DFT results

LaHf2Cu3In6 in C2/m was studied in GGA-PBEsol, where its bulk modulus K equals 88 GPa. In experiments on unstrained Ba3V2O8 (R-3m), the volume is 15.70 Å³/atom (diffraction). palmierite-type Ba₃V₂O₈ (uniaxial strain ε = -1.5% along [11̄00]) was studied in GGA-PBEsol, where its volume equals 15.4 Å^3/atom. Within GGA-PBEsol, LuCuO₂ in P6₃/mmc, No. 194 is found to have a bulk modulus K of 134 GPa. Within DFT-LDA, BeZnCd₂Se₄ in P4̄2m, No. 111 is found to have a directionally averaged hole effective mass (harmonic mean) of 0.238 m0. Sr₂AlO₃H in I4mm, No. 107 was studied in HSE, where its calculated band gap equals 5.25 eV. As measured, Mg2GeO4 (spinel, Fd-3m) has a shear modulus of 110 GPa (single crystal, 298 K). Within rigid-ion Morse (force field), Mg2GeO4 in P-3m1 is found to have a polycrystalline shear modulus in the Voigt-Reuss-Hill approximation of 47.99 GPa, an isotropic Young's modulus in the Voigt–Reuss–Hill (VRH) scheme of 125.4 GPa, a C11 of 146.3 GPa, a C12 of 79.88 GPa, a C13 of 62.09 GPa and a C33 of 308.1 GPa. LiScRhSb in F4̄3m, No. 216 was studied in PET-MAD-S 1.6 (machine-learned potential), where its E_form equals -0.89 eV/atom. Within DFT-LDA, MgHfIrRh in F4̄3m, No. 216 is found to have a bulk modulus K of 202 GPa. Co2AuIn in P4/mmm was studied in GGA-PBEsol, where its C12 equals 112.2 GPa, its C13 equals 160.6 GPa, its C33 equals 173.2 GPa, its C44 equals 112.5 GPa, its largest local magnetic moment (spin contribution) equals 1.063 μ_B and its νH equals 0.351. Zr₃CuZn₂ in P4mm, No. 99 was studied in vdW-DF2, where its volume equals 19.7 Å^3/atom. Within mTASK, Sr₅AsP₇ in Cm, No. 8 is found to have a directionally averaged hole effective mass (harmonic mean) of 0.809 m0. Sb₃GaN₂As₂ in Amm2, No. 38 (in the In₃GaN₂As₂ lattice) was studied in GGA-PBEsol, where its calculated band gap equals 0.00 eV. Mn₂Al in I4/mcm, No. 140 was studied in PET-OMat-S (machine-learned potential) (remark: not the ground state; without LO-TO splitting), where its ω_max(Γ) equals 551 cm⁻¹. Within HSE, Ge2NiCl6 in P-3 is found to have a calculated band gap of 3.41 eV. Within GGA-PBEsol, TaAs₂ in P6₄22, No. 181 is found to have a bulk modulus K of 160 GPa. Cs₃RbCu₂P₂ in Pm, No. 6 was studied in r2SCAN+SOC, where its E_form equals -0.40 eV/atom. Tl2In3P3S3 in Pm was studied in PBEsol+D3(BJ) (remark: doubtful: it includes the strain energy of another functional's geometry), where its formation energy referenced to the Pmm2 phases of In₅P₃S₃ and Tl₅P₃S₃ equals 5.298 meV per atom. MgCd₂Se₃ in Cmc2₁, No. 36 (under biaxial strain of -1% in the (001) plane) was studied in PET-OMAD-S (machine-learned potential), where its min. optical phonon freq. at Γ (imag. as negative) equals 32.41 cm⁻¹. YWN₃ in Ama2, No. 40 was studied in evGW0@PBEsol, where its calculated smallest direct gap equals 2.900 eV. Within SevenNet-0 (machine-learned potential), GdYO₂F₂ in C2/m, No. 12 is found to have a speed of sound (shear waves, polycrystal) of 2.960 km/s and an elastic Debye temperature θD of 409.8 K. Hg₃S₂Te in Imm2, No. 44 was studied in DFT-LDA, where its calculated band gap equals 0.00 eV. Within r²SCAN, SrRu₂O₆ in P3̄1m, No. 162 (under biaxial strain of -4.5% in the (0001) plane) is found to have a strain-induced change in total energy of 42.20 meV per atom and an average in-plane stress (tensile positive) of -10.32 GPa. Within rVV10, InSb₃STe₅ in Cm, No. 8 is found to have a volume of 32.4 Å^3/atom. VCu2 in P6/mmm was studied in DFT-LDA, where its volume equals 11.4 Å^3/atom.